Computed values

half-Heusler TiPtGe (space group F$\bar{4}$3m) was studied in DFT (LDA), where its mean atomic volume equals 16.9 Å^3/atom.
Within PET-OMat-S (machine-learned potential), Hg$_{6}$S$_{4}$SeTe (space group P3m1) is found to have a mean atomic volume of 29.2 Å^3/atom.
Al2ZrTi (space group P4mm) was studied in DFT-PBEsol (remark: without LO-TO splitting), where its top zone-centre optical mode equals 319 cm⁻¹.
Within MS-PBEl, Cu$_{2}$CdZrS$_{2}$Se$_{2}$ (space group Fmm2) is found to have a CBM effective mass of 0.75 mₑ.
Ba$_{2}$SrWO$_{6}$ (space group Fm$\bar{3}$m) (on the lattice of Ba2CaWO6) was studied in r2SCAN+rVV10+SOC, where its calculated bandgap energy equals 3.39 eV.
YGaH$_{6}$ (space group R$\bar{3}$m) (+1% biaxial strain in the (0001) plane) was studied in DFT-r2SCAN, where its unit-cell edge length a equals 4.333 Å, its c-axis length equals 12.81 Å, its density equals 3.939 g/cm^3, its mean NN distance equals 1.802 Å, its minimum distance from Ga to its nearest neighbors equals 1.714 Å and its largest Ga–ligand distance in the first coordination shell equals 1.714 Å.
Within DFT (LDA), LiCuGa2Se4 (space group I-4) (-0.75% uniaxial strain along [110]) is found to have a calculated E$_{g}$^dir of 0.871 eV.
MgCd$_{2}$WO$_{6}$ (space group R3) was studied in DFT-PBEsol, where its E$_{form}$ equals -1.89 eV atom⁻¹.
Ni$_{3}$RhSi$_{8}$ (space group Pm$\bar{3}$m) was studied in DFT (LDA), where its DOS near E$_{F}$ (about ±0.4 eV) equals 0.201 states/eV per atom.
ordered Sn$_{0.5}$Si$_{0.375}$Ge$_{0.125}$ (space group Cm) was studied in DFT-PBEsol, where its K$_{0}$ equals 59 GPa.
ZnMoO$_{4}$ (space group P2$_{1}$/c) (-1% biaxial strain in the (001) plane) was studied in DFT-r2SCAN (remark: without LO-TO splitting), where its top zone-centre optical mode equals 1010 cm⁻¹. Experimentally, unstrained ZnMoO4 (P2/c) has a highest zone-centre phonon of 878 cm⁻¹ (powder, FT-Raman).
B3 TiN was studied in TPSS, where its calculated bandgap energy equals 0.00 eV. Experiment gives TiN (rock-salt (B1), Fm-3m) a band gap of 0 eV (a metal, no gap).
Within rVV10, ordered MoTe$_{0.25}$S$_{0.25}$Se$_{1.5}$ (space group Cm) is found to have a mean atomic volume of 21.6 Å^3/atom.
Within optPBE-vdW, CsCl-type RhAl (-2% biaxial strain in the (111) plane) (remark: without LO-TO splitting) is found to have a top zone-centre optical mode of 301 cm⁻¹.
Heusler ScNi$_{2}$In was studied in DFT-r2SCAN, where its λ$_{e}$-ph equals 0.334 and its electron mean free path λ (300 K) equals 6.874 nm.
Within rigid-ion Morse (force field), theta-Al$_{2}$O$_{3}$ (-0.5% uniaxial strain along [010]) is found to have an energy difference ΔE with respect to the unstrained lattice of 0.210 meV atom⁻¹ and a uniaxial stress σ (positive in tension) of -1.570 GPa.
MgAgInSn (space group P3m1) was studied in r2SCAN+SOC, where its DOS near E$_{F}$ (about ±0.2 eV) equals 0.265 states/eV per atom and its average v$_{F}$ equals 9.647 10⁵ m/s.
Within DFT-r2SCAN, Au$_{4}$Ag (space group I4/mmm) is found to have a c-axis resistivity–mean free path product of 10.60 10⁻¹⁶ Ω m².
Ti$_{2}$Si$_{2}$O$_{7}$ (space group C2/m) was studied in DFT-PBEsol, where its unit-cell edge length a equals 6.303 Å, its unit cell dimension b equals 8.040 Å, its c-axis length equals 4.834 Å, its density equals 3.651 g/cm^3, its mean NN distance equals 1.698 Å and its lattice parameter β (conventional cell) equals 101.5 degrees.
Within HSE12s, BaPt$_{5}$ (space group P6/mmm) is found to have a calculated bandgap energy of 0.00 eV.
Co$_{2}$NiAl (space group P4/mmm) (-2% uniaxial strain along [110]) was studied in HSE03, where its minimum optical phonon frequency ω$_{min}$ at the Γ point (imaginary modes negative) equals 172.9 cm⁻¹.
Within DFT-r2SCAN, Sr$_{3}$CuAg$_{2}$As$_{3}$ (space group R32) (-2% biaxial strain in the (10-10) plane) (remark: without LO-TO splitting) is found to have a top zone-centre optical mode of 227 cm⁻¹.
FeSeS (space group Pmn2$_{1}$) (+0.75% shear strain between [010] and [001]) was studied in DFT-PBEsol, where its energy difference ΔE with respect to the unstrained lattice equals 0.364 meV atom⁻¹ and its shear stress equals 1.081 GPa.
In2SrCl2Br2 (space group C2/m) was studied in rVV10, where its density equals 3.901 g/cm^3, its mean NN distance equals 2.992 Å, its unit-cell edge length a equals 16.43 Å, its unit cell dimension b equals 4.333 Å, its c-axis length equals 7.204 Å and its lattice parameter β (conventional cell) equals 114.5 degrees.
Within DFT-r2SCAN, LiNbO3-type MgTiO$_{3}$ (-1% uniaxial strain along [0001]) is found to have a unit-cell edge length a of 5.078 Å, a c-axis length of 13.60 Å, a density of 3.943 g/cm^3, a mean NN distance of 1.895 Å, a minimum distance from Ti to its nearest neighbors of 1.859 Å and a largest Ti–ligand distance in the first coordination shell of 1.859 Å. As measured, MgTiO3 (LiNbO3-type, R3c) has a = 5.077, c = 13.716 Å (quenched from 21 GPa and 1600 °C, measured at ambient pressure, powder X-ray diffraction). As measured, unstrained MgTiO3 (R-3) has a density of 4 g/cm³.
Within PET-MAD-S 1.6 (machine-learned potential), CuSn (space group P2/m) (remark: doubtful: it relaxed to a cell whose proportions differ from the given one's by over 8%) is found to have a mean atomic volume of 19.0 Å^3/atom. In the lab, CuSn (P63/mmc) shows a volume of 19.33 Å³/atom (diffraction).
Sr2ThCu2S5 (space group C2/m) was studied in rev-vdW-DF2, where its CBM effective mass equals 0.53 mₑ.
Within r2SCAN+rVV10, VSi$_{2}$I$_{6}$ (space group C2/m) is found to have a calculated bandgap energy of 1.43 eV.
Within r2SCAN+SOC, Sr2Y2LiAgSe6 (space group Amm2) is found to have a CBM effective mass of 0.60 mₑ.
Within DFT-r2SCAN, TaNbCo4Al6 (space group I4/mmm) (-1% biaxial strain in the (100) plane) is found to have a c-axis length of 19.23 Å, a density of 7.241 g/cm^3, a mean NN distance of 2.489 Å, a minimum distance from Co to its nearest neighbors of 2.418 Å, a largest Co–ligand distance in the first coordination shell of 2.464 Å and a lattice strain Δd/d$_{0}$ of the (100) planes of 0.775 %.
Sc$_{2}$AsPS$_{8}$ (space group P1) was studied in r2SCAN+D3(BJ), where its mean atomic volume equals 22.3 Å^3/atom.
Within DFT-r2SCAN, Ta$_{2}$V$_{2}$WCr (space group P4mm) is found to have a mean atomic volume of 15.0 Å^3/atom.